Computed values

PET-OMat-S+D3(BJ) (machine-learned potential) run on In₃P₂Sb (P3m1, #156), Se_{Sb}, 1 out of 4 finished: energy of substitution = -1.02 eV
DFT (LDA) run on rhombohedral WS₂, atomically thin sheet, N = 3 layers (remark: doubtful) finished: VBM depth below vacuum = 5.25 eV; vs experimental value: WS2 (R3m): ionisation energy = 5.74 eV (film, 1 layer)
DFT (LDA) run on hexagonal LiO (P6₃/mmc, #194) (remark: doubtful: it includes the strain energy of another functional's geometry) finished: formation energy per atom = -1.63 eV per atom; vs experimental value: formation enthalpy = -151.2 kcal/mol for Li2O2, or -1.639 eV/atom (298 K)
MACE-MPA-0 (machine-learned potential) run on Na₄SeSO₈ (F222, #22) finished: Voigt–Reuss–Hill shear modulus = 20.18 GPa, VRH Young's modulus = 51.50 GPa, highest Gamma-point phonon wavenumber of the calculated cell = 1017 cm-1, alloy formation enthalpy from the Fddd parent compounds Na₂SeO₄ and Na₂SO₄ = 6.323 meV per atom, ν_H = 0.276, speed of sound (longitudinal, polycrystalline) = 4.831 km s⁻¹
DFT (r2SCAN) run on alpha-Ga, (010) face, thickness t = 7.8 Å (remark: doubtful: it includes the strain energy of another functional's geometry) finished: surface formation energy = 0.97 J/m2; vs experimental value: Ga (Cmce): mean surface energy = 0.77 J/m² (293 K)
DFT (PBE) run on MnP-type PdGe finished: mean density of states in a window of roughly ±0.2 eV centred on E_F = 0.289 states/eV per atom
PBE0@PBE run on orthorhombic MgGeN2 (Pna21) finished: theoretical energy band gap = 4.96 eV; vs experimental value: MgGeN2 (Pna21): band gap = 4.28 eV (film, optical transmittance)
PBE+D3(BJ) run on Ga₂TeSe (R3m, #160) finished: formation energy per atom = -0.42 eV per atom
HSE06@PBE run on InCl (Cmcm), (100) surface, 4.3 Å film finished: VBM depth below vacuum = 6.04 eV
DFT (LDA) run on MgSc₄CdAl₂ (R3̄m, #166), Sc_{Cd}⁰, relative to the pure elements, supercell of 32 atoms finished: energy of formation = 1.09 eV
revTPSS run on orthorhombic perovskite BaTiO₃, Ga_{Ti}, dopant: Ga, 25% finished: theoretical widest band gap in the vicinity of the Fermi level = 2.590 eV, theoretical highest occupied to lowest unoccupied eigenvalue gap = 0.000 eV; vs experimental value: BaTiO3 (perovskite): band gap = 3.2 eV (approximate, undoped)
DFT (r2SCAN) run on SrPbZrTiO₆ (Pmm2, #25) finished: m_h* (harmonic average over directions) = 0.574 m₀